Calculated properties

compound, symmetry, system, method, V/N [Å³ per atom], observed
gold(I) chloride, P6₃mc, -, PBE+D3, 22.8, -
SnGeSi2O8, Immm, -, SevenNet-0 (machine-learned potential), 9.6, -
Sc4AlN5, I4/mmm, -, revPBE, 11.2, -
Zr2NCl, P-6m2, -1.2% biaxial strain in the (0001) plane, PBE, 14.9, -
La₂Ag₄MgTl, P4/mmm, -, PBE, 24.3, -
beta-copper(I) chloride, -, -, PBEsol, 18.4, volume 21.25 Å³/atom (diffraction)
NbVSi4, P2, -, PBE, 13.9, -
PtCoO₂, R-3m, -1.5% biaxial strain in the (0001) plane, PET-MAD-S 1.6 (machine-learned potential), 9.9, -
NaV3NbO9, Pmn21, -, PBE+U, 13.1, -
baddeleyite-type hafnium oxide, -, +1.2% biaxial strain in the (001) plane, MACE-MPA-0 (machine-learned potential), 11.9, unstrained HfO2 (P21/c): volume 11.53 Å³/atom (diffraction)
IrPt, R-3m, -, LDA, 14.3, -
Ir₂Si, P6₃/mmc, -, PBEsol, 13.5, -
W₃TeO₁₂, Pmmm, -, PBE, 14.0, -
Ga₄TeSe₂S, P3m1, P3m1 order with 12% unlike pairs, PBE+D3(BJ), 25.1, -
half-Heusler TiNiSi, -, -0.8% uniaxial strain along [111], PBEsol, 14.0, unstrained TiNiSi (Pnma): volume 13.19 Å³/atom (diffraction)
nitinol, Pmma, at 9 GPa, SCAN, 12.6, TiNi (P21/m) at ambient pressure: volume 13.69 Å³/atom (diffraction)